First-principles data

| Crystal | Space group | Case | Method | Remark | Result | observed |
|---|---|---|---|---|---|---|
| δ-niobium nitride | - | - | MS-B86bl | doubtful | near-Fermi-level density of states (DOS, window half-width ≈ 0.2 eV) 0.426 states/eV per atom | - |
| Cd<sub>4</sub>HgS<sub>4</sub>Te | Imm2, orthorhombic | - | WC | doubtful | reciprocal of the direction-averaged inverse hole effective mass 0.160 m0 | - |
| GaAl<sub>5</sub>P<sub>4</sub>Sb<sub>2</sub> | Cm, monoclinic | - | rSCAN | - | electron band mass 0.35 m0 | - |
| Fe7Ge | I4/mmm | - | PET-OMat-S (machine-learned potential) | doubtful: the cell is unstable against strain in DFT | elastic stiffness constant C<sub>11</sub> 95.22 GPa; elastic stiffness constant C<sub>12</sub> 192.2 GPa; elastic stiffness constant C<sub>13</sub> 103.9 GPa; elastic stiffness constant C<sub>33</sub> 153.1 GPa; elastic stiffness constant C<sub>44</sub> 45.70 GPa | - |
| AgInSn | F-43m, cubic | - | DFT (r2SCAN) | - | cell volume per atom 24.6 Å^3/atom | - |
| V<sub>2</sub>GaO<sub>6</sub> | C2/m, monoclinic | - | optB88-vdW | - | near-Fermi-level density of states (DOS, window half-width ≈ 0.2 eV) 0.405 states/eV per atom; spin polarisation near the Fermi level 91.48 %; max. atomic spin moment m<sub>s</sub> 0.489 μ_B | - |
| nickel(II) titanate | R32, rhombohedral | R32 atomic arrangement with 75% mixed pairs | DFT-PBEsol | - | max. atomic spin moment m<sub>s</sub> 1.484 μ_B; energy per atom referenced to the R-3-ordered phase with 25% unlike pairs 25.92 meV/atom | NiTiO3 (R-3): ordered moment 2.25 μB (powder, for Ni, neutron diffraction) |
| zinc cyanamide | R-3m, rhombohedral | uniaxial strain ∥ [1-100]: -1% | hybrid DFT (HSE06) | - | theoretical direct band gap 4.789 eV | - |